Computed values

ordered Mg0.25Zn0.75S [#156] by r²SCAN+D3(BJ)-ATM -> calculated bandgap energy 2.9 eV [expt.: Mg0.25Zn0.75S (alloy, P63mc): band gap 3.95 eV (film, 300 K, optical transmission)]